DFT results

Q: What does rev-vdW-DF2 give for a (001) film of TaW2 (about 14 Å thick ({110} on the underlying cubic axes))?
A: The calculated band gap is 0.0 eV.

Task: estimate the PW91 result for a (001) film of K (about 8 Å thick, with Li for the outermost K).
Answer: calculated band gap 0.0 eV

Task: estimate the GGA-PBE result for rhombohedral Tl6TeO6(0001) [R-3] (slab thickness = 3.7 Å).
Answer: calculated band gap 3.3 eV

Task: estimate the GGA-PBE result for monoclinic Cd3Al2SnO8 [Cm].
Answer: calculated band gap 0.7 eV

Task: estimate the DFT-LDA result for a 2D sheet of trigonal germanium diselenide [P-3m1] (1-layer).
Answer: calculated band gap 0.0 eV
When bulk GeSe2 (amorphous) is measured, the optical gap is 2.2 eV (optical absorption).

Q: What does HSE give for orthorhombic Sr2PdO3(010) [Immm] (slab thickness = 7.9 Å)?
A: The calculated band gap is 1.5 eV.

Q: What does GGA-PBE give for tetragonal silicon disulfide(110) (slab thickness = 10.0 Å)?
A: The calculated band gap is 2.5 eV.

Q: What does revPBE give for monoclinic Li3GaAl2O6(100) [C2/m] (slab thickness = 13.0 Å)?
A: The calculated band gap is 2.5 eV.

Q: What does AM05 give for rhombohedral MnNiTe2 [R-3m] (remark: doubtful)?
A: The calculated band gap is 0.0 eV.

Task: estimate the HSE result for hexagonal BiBa3N [P63/mmc].
Answer: calculated band gap 1.4 eV

Q: What does HSE give for the (010) surface of Bi4S3Te3 [Cm] (8.4 Å film)?
A: The calculated band gap is 1.5 eV.
Experimentally, bulk Bi2Te1.5S1.5 (alloy, R-3m) has a band gap of 0.2 eV (ARPES at 10-80 K).

Task: estimate the GGA-PBEsol result for monoclinic Nb6O3SiC2 [C2].
Answer: calculated band gap 0.0 eV

Task: estimate the GGA-PBE result for a (110) surface slab of sodium thallide (roughly 8 Å in thickness, outermost Na sites occupied by Pb).
Answer: calculated band gap 0.0 eV

Task: estimate the DFT-LDA result for D019 Ni3Sn(0001) (slab thickness = 6.3 Å).
Answer: calculated band gap 0.0 eV
In the lab, bulk Ni3Sn (P63/mmc) shows a band gap of 0 eV (metallic, no gap).

Q: What does GGA-PBE give for double perovskite Cs2AgInBr6 [Fm-3m] (remark: doubtful: so small a gap may close between the k-points)?
A: The calculated band gap is 0.1 eV.
Experimentally, Cs2AgInBr6 (Fm-3m) has an optical gap of 2.36 eV (powder, diffuse reflectance).

Task: estimate the GGA-PBEsol result for 4H-germanium [P63/mmc].
Answer: calculated band gap 0.0 eV

Q: What does GGA-PBE give for a (010) surface slab of BaSr (roughly 13 Å in thickness, corresponding to a {110} face of the cubic parent)?
A: The calculated band gap is 0.0 eV.

Q: What does GGA-PBEsol give for tetragonal WCu(110) [P4/mmm] (slab thickness = 14.9 Å)?
A: The calculated band gap is 0.0 eV.

Task: estimate the HSE result for rhombohedral SiGe [R-3m].
Answer: calculated band gap 1.0 eV
As measured, Si0.5Ge0.5 (alloy, amorphous) has an optical gap of 1.43 eV (film, hydrogenated a-Si,Ge:H, about 50 at.% Ge, magnetron sputtered, Tauc plot).

Q: What does HSE06@PBE give for hexagonal zinc selenide?
A: The calculated band gap is 2.2 eV.
Experiment gives it a band gap of 2.83 eV (wurtzite, 300 K).

Q: What does GFN1-xTB (tight binding) give for W4S3Se4Te [Cm] (remark: doubtful: it relaxed to a cell whose proportions differ from the given one's by over 8%)?
A: The calculated band gap is 1.2 eV.

Q: What does HSEsol give for orthorhombic caesium oxide [Pnnm]?
A: The calculated band gap is 2.1 eV.
Experimentally, Cs2O (R-3m) has a band gap of 2.0 eV (n-type).

Task: estimate the DFT-LDA result for monoclinic lutetium tantalate(010) [Pc] (slab thickness = 15.1 Å).
Answer: calculated band gap 3.7 eV

Q: What does r²SCAN give for mitrofanovite Pt3Te4?
A: The calculated band gap is 0.0 eV.
Measurements on it find a band gap of 0 eV (trigonal layered mitrofanovite, metallic, no gap).

Q: What does r2SCAN+rVV10 give for a sheet of GaS [R-3m] (2 layers)?
A: The calculated band gap is 2.5 eV.
Measurements on GaS (3-layer polytype, R-3m) find a band gap of 2.55 eV (film, room-temperature photoluminescence).

Q: What does PBE0@PBE give for a 2D sheet of monoclinic Bi3SbTe6 [Cm] (2 monolayers)?
A: The calculated band gap is 1.3 eV.

Q: What does GW (G₀W₀@PBE) give for BaCaZrHfO6 [F-43m]?
A: The calculated band gap is 5.0 eV.

Task: estimate the DFT-LDA result for orthorhombic molybdenum tetraboride(110) [Immm] (slab thickness = 10.2 Å).
Answer: calculated band gap 0.0 eV

Q: What does rev-vdW-DF2 give for rhombohedral CrFeBr6 [R3] (remark: not the ground state; doubtful: the gap is so narrow that the bands may be crossed or inverted)?
A: The calculated band gap is 0.1 eV.

Task: estimate the HSE03 result for a (101) film of Ni2TlS2 (about 7 Å thick, with Se for the outermost S).
Answer: calculated band gap 0.0 eV

Q: What does r²SCAN give for trigonal Ag2CuIn(11-20) [P3m1] (slab thickness = 8.9 Å)?
A: The calculated band gap is 0.0 eV.

Task: estimate the PBE0@PBE result for rock-salt zinc oxide(001) (slab thickness = 8.5 Å).
Answer: calculated band gap 3.3 eV
Experiment gives bulk ZnO (P63mc) a band gap of 3.34 eV.